{"formula": "MoSeS", "sg": "Pm", "case": "1 + 1 superlattice", "xc": "HSE06@PBE", "calculated E_gap [eV]": 1.2, "expt.": "MoSeS (P3m1): optical gap 1.78 eV (film, 1 layer, 0 K, photoluminescence of the neutral exciton)"}
{"formula": "Pb2HfTiN4", "sg": "Pmc21", "case": "2 + 2 superlattice", "xc": "r²SCAN", "E_f [eV atom⁻¹]": -0.8}
{"formula": "WSSe", "case": "nanosheet", "xc": "PBE+D3(BJ)", "a-axis length [angstrom]": 3.222, "average nearest-neighbour interatomic distance [angstrom]": 2.456, "thickness d from the bottommost to the topmost atom [angstrom]": 3.264}
{"formula": "Ba₆PNBi₂", "sg": "#187", "case": "(2+2) SL", "xc": "PBE+D4", "E_f [eV atom⁻¹]": -0.8}
{"formula": "TaWN", "sg": "R-3m", "case": "4 + 4 superlattice", "xc": "PET-OMat-S (machine-learned potential)", "E_f [eV atom⁻¹]": -0.4}
{"formula": "CdI2", "case": "sheet, two layers, parallel, I over Cd", "xc": "PBE+D3(BJ)", "a-axis length [angstrom]": 4.242, "average nearest-neighbour interatomic distance [angstrom]": 3.003, "thickness d from the bottommost to the topmost atom [angstrom]": 10.36, "vertical separation of the two layer centers [angstrom]": 6.883}
{"formula": "NbMoTiVSi₄", "sg": "#25", "case": "(2+2) SL", "xc": "r²SCAN", "mean density of states in a window of roughly ±0.4 eV centred on EF [states/eV per atom]": 0.520}
{"formula": "NbMoSe₄", "sg": "#187", "xc": "LDA", "mean density of states in a window of roughly ±0.4 eV centred on EF [states/eV per atom]": 0.394}
{"formula": "MoVS₂TeSe", "sg": "#156", "case": "(2+2) SL", "xc": "PBE+D3(BJ)", "density ρ [g/cm³]": 6.071, "average nearest-neighbour interatomic distance [angstrom]": 2.451, "a-axis length [angstrom]": 3.269, "unit-cell parameter c [angstrom]": 24.68, "average distance d_avg from Se to the 3 nearest atoms [angstrom]": 2.515, "average distance d_avg from Te to the 3 nearest atoms [angstrom]": 2.697}
{"formula": "PtS2", "case": "sheet", "xc": "MS2", "E_vac − E_VBM [eV]": 6.6}
{"formula": "Ga₂SbAs", "sg": "#25", "case": "(3+3) SL", "xc": "GGA-PBEsol", "density ρ [g/cm³]": 5.465, "average nearest-neighbour interatomic distance [angstrom]": 2.512, "a-axis length [angstrom]": 4.165, "cell length b [angstrom]": 12.55, "unit-cell parameter c [angstrom]": 5.861, "average distance d_avg from Sb to the 4 nearest atoms [angstrom]": 2.619}
{"formula": "SnSe₂ (tin diselenide)", "case": "nanosheet, double layer, interlayer rotation 180°, Se–Se eclipsed across the interface", "xc": "HSE06@PBE", "calculated E_gap [eV]": 1.3}